compound & space group & system & observed & theory & remark & result \\
\hline
MnCu$_{3}$Al$_{4}$ & P4/mmm, No. 123 & neutral V$_{Cu}$ defect (8-fold site), 32 atoms/cell & - & r2SCAN+rVV10 & - & density of states within about 0.4 eV of the Fermi energy 0.261 states/eV per atom; spin polarization around the Fermi energy -14.61 %; net spin magnetization integrated over the cell 11.83 μ_B; maximum site-projected spin moment 3.149 μ_B \\
K2Te3 & Pnma & S substituting for Te (6-fold site), 1 in 24 & - & r²SCAN & - & calculated largest gap near E$_{F}$ 0.641 eV; calculated gap between the highest occupied and lowest unoccupied levels 0.641 eV \\
NbAgIn2 & P4/mmm & - & - & r²SCAN & - & density of states within about 0.4 eV of the Fermi energy 0.320 states/eV per atom \\
Sr2Pd & - & (001) film, about 10 Å thick, with Ca for the outermost Sr & - & SOGGA & - & work function 2.53 eV \\
Sb3AsS6 & P21/m & sheet, 1 layer & - & DFT-LDA & - & calculated band gap 0.83 eV \\
Cu$_{2}$Pd$_{4}$AuSn & Amm2, No. 38 & - & - & DFT-LDA & doubtful: it includes the strain energy of another functional's geometry & formation energy -0.24 eV atom⁻¹ \\
La$_{3}$Fe$_{2}$Cu$_{2}$Si$_{4}$ & Immm, No. 71 & neutral B$_{i}$ defect, pure-element reservoirs, 33-atom supercell & - & r2SCAN+rVV10 & doubtful: it includes the strain energy of another functional's geometry & defect formation enthalpy ΔH$_{f}$ 1.54 eV \\
Cs$_{2}$PoI$_{6}$ & Fm$\bar{3}$m, No. 225 & (111) surface plane, 13.5 Å thick film & - & GGA-PBEsol & - & E$_{vac}$ − E$_{VBM}$ 5.75 eV \\
CdSnHg$_{2}$Se$_{4}$ & Pmn2$_{1}$, No. 31 & (010) surface plane, 15.0 Å thick film & - & HSE12s & - & calculated smallest direct gap 1.542 eV \\
Ta$_{2}$CSeTe & P3m1, No. 156 & N$_{C}$ defect, 1/7 substitution & - & r2SCAN+D3(BJ) & - & energy of substitution -0.46 eV \\
La (lanthanum) & - & (0001)-oriented slab, thickness: approx. 15 Å & - & r²SCAN & - & work function 3.26 eV \\
CdZnI$_{4}$ & P$\bar{4}$m2, No. 115 & Li$_{Zn}$ defect, 1/4 substitution & - & r2SCAN+D3(BJ) & - & unit cell dimension a 4.256 angstrom; c 12.72 angstrom; mean dopant–neighbour distance over the 4 closest atoms 2.720 angstrom; per-atom volume change ΔV/V$_{0}$ -0.289 % \\
Pd$_{7}$Te & Fm$\bar{3}$m, No. 225 & Pt$_{Pd}$ defect (next to 10 Pd and 2 Te), doped with 3.57% platinum & - & GGA-PBEsol & - & density of states within about 0.4 eV of the Fermi energy 1.197 states/eV per atom \\
Ca$_{6}$ZnGa & I4/mmm, No. 139 & (100) surface plane, 10.5 Å thick film & - & r²SCAN & - & specific surface energy 0.58 J/m2 \\
V5MoMn4 & P4/mmm & (110) surface, 8.1 Å film & - & HISS & - & work function 4.95 eV \\
SrRhO$_{6}$At & P312, No. 149 & neutral At$_{i}$ defect, pure-element reservoirs, 27-atom supercell & - & GGA-PBEsol & - & defect formation enthalpy ΔH$_{f}$ 3.49 eV \\
SrCa$_{2}$Ga$_{9}$ & R$\bar{3}$m, No. 166 & - & - & WC & - & density of states within about 0.4 eV of the Fermi energy 0.417 states/eV per atom \\
KCuTe & P6$_{3}$/mmc, No. 194 & - & volume 28.57 Å³/atom (diffraction) & HSE & - & average volume per atom 29.3 A^3/atom \\
Cd2Mg3ZnS6 & Pm & - & - & r²SCAN & doubtful: it includes the strain energy of another functional's geometry & formation energy -1.26 eV atom⁻¹ \\
CaMg$_{3}$CuSe$_{5}$ & Imm2, No. 44 & - & - & r²SCAN & - & D$_{calc}$ 4.531 g/cc; ⟨d$_{NN}$⟩ 2.687 angstrom; unit cell dimension a 3.873 angstrom; b lattice parameter 5.535 angstrom; c 19.54 angstrom; average distance between Mg and its 6 nearest neighbours 2.752 angstrom \\
Pb$_{4}$Cd$_{2}$SnTe$_{7}$ & Cm, No. 8 & neutral V$_{Te}$ defect (site 7 of 7), pure-element reservoirs, 42-atom supercell & - & DFT-LDA & doubtful: it includes the strain energy of another functional's geometry & defect formation enthalpy ΔH$_{f}$ 2.32 eV \\
Nb6MoSn & Pm-3 & neutral Nb-on-Mo antisite, 32-atom cell, from the pure elements & - & r²SCAN & - & defect formation enthalpy ΔH$_{f}$ 0.04 eV \\
beta-zinc molybdate & - & (001) surface plane, 7.3 Å thick film & - & TASK & - & E$_{vac}$ − E$_{VBM}$ 7.73 eV \\
Al$_{7}$As$_{3}$Sb$_{4}$ & R3m, No. 160 & neutral Sb$_{As}$ defect (site 2 of 3), pure-element reservoirs, 42-atom supercell & - & PBEsol+D3(BJ) & doubtful: it includes the strain energy of another functional's geometry & defect formation enthalpy ΔH$_{f}$ 0.42 eV \\
La$_{3}$Zn$_{2}$Sn$_{2}$ & Immm, No. 71 & - & - & optB88-vdW & - & density of states within about 0.4 eV of the Fermi energy 0.874 states/eV per atom \\
LaBrI$_{2}$ & P2$_{1}$/m, No. 11 & neutral V$_{I}$ defect (site 2 of 2), 32 atoms/cell & - & r²SCAN & - & net spin magnetization integrated over the cell 1 μ_B; maximum site-projected spin moment 0.206 μ_B \\
YPdAl$_{5}$ & P4/mmm, No. 123 & In$_{Pd}$ defect, 1/4 substitution & - & r²SCAN & - & energy of substitution 4.09 eV \\
MgCdZn$_{2}$Te$_{4}$ & R3m, No. 160 & Bi$_{Te}$ defect (next to 1 Cd and 3 Zn), 1/16 substitution & - & vdW-DF-cx & doubtful & net spin magnetization integrated over the cell 0.452 μ_B; maximum site-projected spin moment 0.140 μ_B \\
CdCrF$_{6}$ & R$\bar{3}$, No. 148 & Bi$_{Cd}$ defect, 1/4 substitution & - & r²SCAN & - & net spin magnetization integrated over the cell 9 μ_B; maximum site-projected spin moment 1.999 μ_B \\
Sr$_{2}$MgBi$_{2}$ & Cmc2$_{1}$, No. 36 & (110) surface plane, 14.1 Å thick film & - & PET-MAD-S 1.6 (machine-learned potential) & - & specific surface energy 0.79 J/m2 \\
Ti$_{4}$TaV$_{3}$Si$_{8}$ & Pmm2, No. 25 & neutral vanadium-on-titanium antisite (site 4 of 4), pure-element reservoirs, 32-atom supercell & - & HSE & doubtful: it includes the strain energy of another functional's geometry & defect formation enthalpy ΔH$_{f}$ 0.43 eV \\
AgBGeO$_{4}$ & I$\bar{4}$, No. 82 & (100) surface plane, 9.7 Å thick film & - & GGA-PBEsol & - & E$_{vac}$ − E$_{VBM}$ 5.41 eV \\